DFT results

Mg4Bi2Se (space group P4/mmm) by PET-OMat-S (machine-learned potential) => elastic stiffness constant C<sub>11</sub> 63.93 GPa, elastic stiffness constant C<sub>12</sub> 7.68 GPa, elastic stiffness constant C<sub>13</sub> 9.97 GPa, elastic stiffness constant C<sub>33</sub> 83.65 GPa, elastic stiffness constant C<sub>44</sub> 17.56 GPa
Mn2SeTe (space group P3m1) by PBE (remark: not the ground state) => cell volume per atom 29.1 Å³ per atom
sodium lanthanum titanate (space group No. 25), 7.5 GPa by r2SCAN (remark: doubtful) => hole effective mass m<sub>h</sub>* harmonically averaged over directions 1.180 m₀
anatase-type ZrO2 (space group I41/amd), +0.5% uniaxial strain along [001] by PBEsol => cell volume per atom 14.2 Å³ per atom [expt.: unstrained ZrO2 (P21/c): volume 11.72 Å³/atom (diffraction)]
Ti2AlGaO6 (space group R3), +1.5% biaxial strain in the (0001) plane by PBEsol => DOS near E<sub>F</sub> (about ±0.2 eV) 0.498 states/eV per atom, spin polarization around the Fermi energy 99.85 %, largest atomic spin magnetic moment 0.874 μB, strain energy 4.636 meV per atom, average in-plane stress (tensile positive) 5.287 GPa
ZnSiO3 (space group Pnma) by PBEsol => lowest q = 0 optical phonon frequency ν<sub>opt</sub> (minus sign if imaginary) 138.1 1/cm, direction-averaged optical dielectric constant 4.070, orientationally averaged refractive index in the long-wavelength limit 2.017 [expt.: ZnSiO3 (amorphous): refractive index 1.65 (at 589 nm)]
Zn<sub>2</sub>GeSiN<sub>4</sub> (space group No. 4), +2.25% shear deformation between [001] and [010] by r2SCAN (remark: doubtful) => hole effective mass m<sub>h</sub>* harmonically averaged over directions 0.811 m₀
LiFePO4 (space group R-3), +1.5% biaxial strain in the (0001) plane by PBE (remark: not the ground state) => strain along the (0001) plane normal -0.995 %
CoIr<sub>3</sub>Si<sub>4</sub> (space group No. 6) by MACE-MPA-0 (machine-learned potential) => VRH shear modulus G 87.88 GPa, Hill Young's modulus E<sub>H</sub> 228.1 GPa, Poisson's ratio ν<sub>H</sub> in the Hill approximation 0.298, longitudinal acoustic velocity (polycrystalline average) 5.208 km/s, aggregate shear-wave velocity V<sub>S</sub> 2.794 km/s, Debye temperature from elastic constants 387.4 K
Ba<sub>2</sub>ZrTiO<sub>6</sub> (space group No. 123), [100] axis strained uniaxially by +2.4% by LDA => strain energy 6.333 meV per atom, uniaxial normal stress (compression negative) 6.460 GPa
ZnInGe (space group No. 216) by PET-OMAD-S (machine-learned potential) (remark: doubtful: the cell is unstable against strain in DFT) => elastic stiffness constant C<sub>11</sub> 30.75 GPa, elastic stiffness constant C<sub>12</sub> 61.17 GPa, elastic stiffness constant C<sub>44</sub> -38.71 GPa
CaCuP (space group No. 194), [0001] axis strained uniaxially by -1.5% by r2SCAN => a 4.021 Å, c-axis lattice parameter 7.773 Å, mass density 4.107 g/cc, average nearest-neighbour interatomic distance 2.557 Å, minimum first-shell distance around Ca 3.027 Å, distance from Ca to its farthest first-shell neighbor 3.027 Å [expt.: unstrained CaCuP (P63/mmc): a = 4.056, c = 7.805 Å (powder XRD)]